DFT-r2SCAN run on SnSi3 (Imm2), +1.6% uniaxial strain along [001], other dimensions held finished: frequency of the lowest Γ-point optical mode (negative values denote imaginary frequencies) = 51.49 1/cm
HSEsol run on Co2SrGe2 (I4/mmm) finished: frequency of the lowest Γ-point optical mode (negative values denote imaginary frequencies) = 148.4 1/cm
DFT-PBEsol run on Cu3Li (Pm-3m), +3.6% shear strain between [110] and [001] finished: frequency of the lowest Γ-point optical mode (negative values denote imaginary frequencies) = 170.2 1/cm
WC run on InY2CaS (P4/mmm) finished: frequency of the lowest Γ-point optical mode (negative values denote imaginary frequencies) = 52.74 1/cm
DFT-PBEsol run on CuKO (I4/mmm), +3% biaxial strain in the (001) plane, other dimensions held finished: frequency of the lowest Γ-point optical mode (negative values denote imaginary frequencies) = 63.72 1/cm
DFT-PBEsol run on CrNb3C4 (Pm-3m), +1% biaxial strain in the (001) plane finished: frequency of the lowest Γ-point optical mode (negative values denote imaginary frequencies) = 166.4 1/cm
PBEsol+U+D3(BJ)-ATM run on zinc blende ZnS, +2% uniaxial strain along [001] finished: frequency of the lowest Γ-point optical mode (negative values denote imaginary frequencies) = 291.3 1/cm, mean clamped-ion dielectric constant = 5.842, long-wavelength refractive index n_∞ averaged over polarisation directions = 2.417, birefringence n_∥ − n_⊥ relative to the optic axis = 0.021; vs lab value: unstrained ZnS (F-43m): electronic permittivity = 5.13; unstrained ZnS (sphalerite, F-43m): refractive index = 2.35 (at 589 nm); unstrained ZnS (wurtzite, P63mc): size of the birefringence = 0.02
PET-OMat-S (machine-learned potential) run on Mn2NbSc (P4/mmm) finished: frequency of the lowest Γ-point optical mode (negative values denote imaginary frequencies) = 128.4 1/cm
DFT-r2SCAN run on Ag2KPSe4 (I-42m), on the lattice of KAg2PS4 finished: frequency of the lowest Γ-point optical mode (negative values denote imaginary frequencies) = -47.78 1/cm
DFT-PBEsol run on Mg3RbCs2H9 (R-3m) finished: frequency of the lowest Γ-point optical mode (negative values denote imaginary frequencies) = 56.41 1/cm
DFT (LDA) run on WRbF6 (R-3) (remark: doubtful: the cells may be in different spin or electronic states, so their differences needn't come from the stated change) finished: frequency of the lowest Γ-point optical mode (negative values denote imaginary frequencies) = 93.15 1/cm
DFT-PBEsol run on TiZrGe2O8 (Immm), at 5 GPa finished: frequency of the lowest Γ-point optical mode (negative values denote imaginary frequencies) = 35.11 1/cm
HSE12s run on ZnAg2GeS3Se (Cm) finished: frequency of the lowest Γ-point optical mode (negative values denote imaginary frequencies) = 50.12 1/cm
DFT-PBEsol run on In2Ga2AsSb3 (P3m1) finished: frequency of the lowest Γ-point optical mode (negative values denote imaginary frequencies) = 26.91 1/cm
optB88-vdW run on Ag5Hf (P4/mmm) finished: frequency of the lowest Γ-point optical mode (negative values denote imaginary frequencies) = 44.24 1/cm
DFT-r2SCAN run on Ta2Cr2C3 (C2/m) finished: frequency of the lowest Γ-point optical mode (negative values denote imaginary frequencies) = 128.9 1/cm
DFT-PBEsol run on InGa5PBi5 (Pmm2) (remark: metallic, and in good metals electrons carry most of the heat; the lattice part leaves out scattering by electrons, so may be too high) finished: frequency of the lowest Γ-point optical mode (negative values denote imaginary frequencies) = 18.45 1/cm, direction-averaged lattice contribution to the thermal conductivity at 300 K = 2.049 W/mK, average lattice thermal conductivity of the isotopically pure crystal at 300 K = 2.055 W/mK
DFT-PBEsol run on Ca4S3Se (P4/mmm), at 0.5 GPa finished: frequency of the lowest Γ-point optical mode (negative values denote imaginary frequencies) = 73.32 1/cm, mean clamped-ion dielectric constant = 5.395, long-wavelength refractive index n_∞ averaged over polarisation directions = 2.323, birefringence n_∥ − n_⊥ relative to the optic axis = -0.004
MACE-MPA-0+D3(BJ) (machine-learned potential) run on Zn2LuSbSO5 (P1) finished: frequency of the lowest Γ-point optical mode (negative values denote imaginary frequencies) = 83.06 1/cm
DFT-PBEsol run on TiLi2O3 (Cmmm), on the lattice of Li2ZrO3 finished: frequency of the lowest Γ-point optical mode (negative values denote imaginary frequencies) = -350.6 1/cm
DFT-r2SCAN run on Ni5PdPtFe (P4/mmm) finished: frequency of the lowest Γ-point optical mode (negative values denote imaginary frequencies) = 112.6 1/cm
PET-OMat-S (machine-learned potential) run on SnCdPb2S4 (R3m) finished: frequency of the lowest Γ-point optical mode (negative values denote imaginary frequencies) = 33.95 1/cm
PBEsol+D3 run on LaLiTe2 (R-3m) finished: frequency of the lowest Γ-point optical mode (negative values denote imaginary frequencies) = 99.13 1/cm
PET-OMat-S (machine-learned potential) run on chalcopyrite CuInSe2 (I-42d) finished: frequency of the lowest Γ-point optical mode (negative values denote imaginary frequencies) = 53.91 1/cm